Calculated properties

formula  symmetry  system  measured  functional  remark  result
YSiTe3  -  neutral Y vacancy in a sheet, 40-atom cell, from the pure elements  -  DFT-HSE06  doubtful: it includes the strain energy of another functional's geometry  defect formation enthalpy ΔH_f 7.46 eV
HfTi5In6  Immm  neutral In vacancy (next to 1 Hf, 4 In and 7 Ti), 36-atom cell  -  r2SCAN+SOC  -  density of states within about 0.4 eV of the Fermi energy 0.803 states/eV per atom
Cs2Rb2K4Pd3PtTe8  P1  -  -  rev-vdW-DF2  -  directionally averaged hole effective mass (harmonic mean) 0.700 mₑ
ZrSe  P4/nmm  -  -  DFT-PBEsol  -  mean atomic volume 19.7 A^3/atom
Zr2TiGeO8  Imm2  (010) surface, 9.9 Å film  -  DFT-HSE06  -  E_vac − E_CBM 4.69 eV
Zn3Au4Ni  No. 123  -  -  r2SCAN+SOC  -  density of states within about 0.4 eV of the Fermi energy 0.411 states/eV per atom
rock-salt CaO  Fm-3m  -  volume = 13.91 Å³/atom (diffraction)  SevenNet-0 (machine-learned potential)  -  mean atomic volume 14.2 A^3/atom
ReMo3S7Te  No. 6  -  -  MS0  -  density of states within about 0.4 eV of the Fermi energy 0.281 states/eV per atom; spin polarisation near the Fermi level 8.98 %; highest spin moment of any atom 0.256 μ_B